Computed values

Experiment gives AsSeI (P21/c) a volume of 30.09 Å³/atom (diffraction). rev-vdW-DF2 gives AsSeI [P2_1/m] a volume of 31 Å³/atom. PBEsol predicts that CaCs2S2O8 [R-3m] has a volume of 16 Å³/atom. LAK predicts that Al5Ni4Rh [P4/mmm] has a volume of 12 Å³/atom. As measured, Li2Ca (Fd-3m) has a volume of 28.94 Å³/atom (diffraction). AM05 predicts that Li2Ca [Fd-3m] has a volume of 27 Å³/atom. PBEsol gives Pb3SSe2 [C2/m] a volume of 28 Å³/atom. Measurements on unstrained Cu3AsS4 (Pmn21) find a volume of 18.27 Å³/atom (diffraction). HSE12s predicts that enargite (Cu3AsS4) (+0.5% biaxial strain in the (100) plane) has a volume of 19 Å³/atom. In experiments on PtV (P4/mmm), the volume is 14.08 Å³/atom (diffraction). PBEsol gives B19 PtV [Pmma] a volume of 14 Å³/atom. PET-MAD-S 1.6 (machine-learned potential) predicts that Al2TeSe4 [I4/m] (-1% biaxial strain in the (001) plane) has a volume of 27 Å³/atom. When GaSc (Cmcm) is measured, the volume is 19.98 Å³/atom (diffraction). SG4 predicts that GaSc [P2_1/m] has a volume of 19 Å³/atom. r2SCAN+rVV10 predicts that WIr2Cu [I4/mmm] has a volume of 14 Å³/atom. HSE06+D3 predicts that CdPSeO2 [C2/m] has a volume of 19 Å³/atom. HISS predicts that In2C [P63/mmc] has a volume of 18 Å³/atom. HSE06 gives Pb2La [I4_1/amd] a volume of 34 Å³/atom. PBEsol predicts that VNa2KO4 [I-42m] (at 2.5 GPa) has a volume of 14 Å³/atom. PBEsol predicts that ordered Zr0.5Ti0.5SiO4 [Immm] has a volume of 10 Å³/atom. HSE06 predicts that ScLuLa6O2 [Fm-3m] (+0.5% biaxial strain in the (001) plane) has a volume of 28 Å³/atom. When unstrained Ba2GeSe4 (P21/m) is measured, the volume is 30.72 Å³/atom (diffraction). PET-OMAD-S (machine-learned potential) predicts that Ba2GeSe4 [Ama2] (-1.6% biaxial strain in the (001) plane) has a volume of 31 Å³/atom. PBEsol predicts that ordered Ga0.75Al0.25P0.5As0.5 [Pmm2] (at 1.5 GPa) has a volume of 21 Å³/atom. HSE06+D3 predicts that C2HgN2Se2 [P2_1/c] has a volume of 23 Å³/atom. HSE06 gives RhCo4 [I4/m] (-1% biaxial strain in the (001) plane) a volume of 12 Å³/atom. r2SCAN gives Rb2Cu2HfS4 [C222] a volume of 24 Å³/atom. Experiment gives unstrained Se (P3221) a volume of 27.10 Å³/atom (diffraction). r2SCAN+rVV10 gives trigonal Se [P3121] (+4.5% biaxial strain in the (0001) plane) a volume of 29 Å³/atom. revTPSS predicts that NaGeN [P63mc] has a volume of 14 Å³/atom. MACE-MPA-0 (machine-learned potential) gives Li2LaInO4 [I-42m] a volume of 13 Å³/atom.